First-principles data

We ran PET-OMAD-S+D3(BJ) (machine-learned potential) on Al4Te2SeS (P3m1) and found that its bulk elastic modulus is 35 GPa.

When BaPbH6 (R-3m) is calculated with SevenNet-0 (machine-learned potential) (remark: without LO-TO splitting), the highest phonon wavenumber at q = 0 (without LO–TO splitting) is 1484 cm-1.

We ran GGA-PBE on a 2D slab of HfSeTe (ε_biax = +2.4% in plane) and found that its elastic strain energy is 6.691 meV/atom and its average in-plane stress σ2D (+ tensile, − compressive) is 1.137 N/m.

We ran PET-OMat-S (machine-learned potential) on cesium strontium iodide (CsSrI3) (Pm-3m) and found that its longitudinal wave velocity of the polycrystalline aggregate is 2.318 km s⁻¹, its polycrystalline transverse sound velocity is 1.189 km s⁻¹ and its elastic Debye temperature θD is 104.7 K.

When dizinc stannate (Zn2SnO4) (Pbam) ((001)-plane biaxial strain: +0.5%) is calculated with LAK (remark: doubtful), the hole effective mass mh* harmonically averaged over directions is 2.328 m0.

We ran GLLB-SC on ScAl3N4 (Pm-3m) (+3% uniaxial strain along [110], other dimensions held) and found that its calculated direct band gap is 3.922 eV.

When B2 nickel monoaluminide (at p = 10 GPa) is calculated with CHGNet 0.3.0 (machine-learned potential), the V/N is 11.4 Å³/atom. In the lab, NiAl (Pm-3m) at ambient pressure shows a volume of 11.96 Å³/atom (diffraction).

When ZnNiC2O6 (R-3) is calculated with vdW-DF-cx, the maximum local spin moment is 1.581 μ_B.

When a sheet of VOBr (+1% biaxial strain in its plane) is calculated with HSE, the magnetic moment is 0.67 μB per atom.

We ran LDA on H4NF (P63mc) (+1% biaxial strain in the (0001) plane, other dimensions held) (remark: doubtful) and found that its hole effective mass mh* harmonically averaged over directions is 5.715 m0.

When γ-germanium(IV) nitride ((111)-plane biaxial strain: +1%) is calculated with LDA, the lattice parameter a is 8.228 angstrom, the volumetric mass density is 6.532 g/cc, the average nearest-neighbor distance ⟨dNN⟩ is 1.924 angstrom, the shortest bond length from Ge to its first coordination sphere is 1.889 angstrom, the longest Ge–neighbour distance in the first coordination sphere is 1.993 angstrom and the lattice strain Δd/d0 of the (111) planes is -0.345 %. Measurements on unstrained Ge3N4 (γ, spinel, Fd-3m) find a = 8.213 Å and a density of 6.57 g/cm³.

When cubic perovskite BaMoO3 (at p = 6 GPa) is calculated with PET-MAD-S 1.6 (machine-learned potential), the lowest optical-branch frequency at the BZ center (negative for an imaginary mode) is 155.9 cm-1.

We ran GW (G₀W₀@PBE) on zinc-blende GaP (F-43m) and found that its calculated band-gap energy is 2.17 eV. Measurements on it find a band gap of 2.24 eV (sphalerite, 298 K).

We ran GGA-PBEsol on YZnFeO4 (R3m) and found that its formation energy is -2.14 eV/atom.

When CsPb4As3 (P4/mmm) is calculated with LDA, the volumetric mass density is 7.809 g/cc, the average nearest-neighbor distance ⟨dNN⟩ is 3.081 angstrom, the lattice parameter a is 5.006 angstrom, the unit cell dimension c is 10.07 angstrom and the mean Pb-site bond distance (CN = 8) is 3.261 angstrom.

We ran rev-vdW-DF2 on SnPb4SSe4 (I4mm) and found that its formation energy is -0.56 eV/atom.